Within PET-MAD-S 1.6 (machine-learned potential), La₃AlC in #221 is found to have an aggregate compressional wave velocity VP of 4.727 km s⁻¹, a transverse sound velocity vt of the polycrystalline aggregate of 2.780 km s⁻¹ and a Debye characteristic temperature from elastic data of 303.1 K. ordered CsCl₀.₅I₀.₅ in #166 was studied in DFT (LDA), where its K0 equals 16 GPa. Hf3ZrS8 in C2/m (-1.5% biaxial strain in the (100) plane) was studied in PBE+D3(BJ), where its V/N equals 21.1 Å³/atom. As measured, GaP (F-43m) has a highest zone-centre phonon of 367 cm⁻¹ (zinc blende, Raman spectroscopy). Within PBEsol+D3(BJ), zinc-blende gallium phosphide (remark: without LO-TO splitting) is found to have a highest-frequency Γ mode without LO–TO splitting of 368 cm^-1. Within HSE03, VSn₂S₆ in #164 is found to have a magnetic moment per atom of 0.11 Bohr magnetons per atom. Within DFT-PBEsol, Hg₂MgSe₂Te in #71 is found to have a ΔHf of -0.37 eV atom⁻¹. Within DFT (LDA), NbZrTaO6 in P3m1 is found to have a density of states within about 0.2 eV of the Fermi energy of 0.756 states/eV per atom. CuCdZn₄O₆ in #146 was studied in CHGNet 0.3.0 (machine-learned potential), where its V/N equals 13.0 Å³/atom.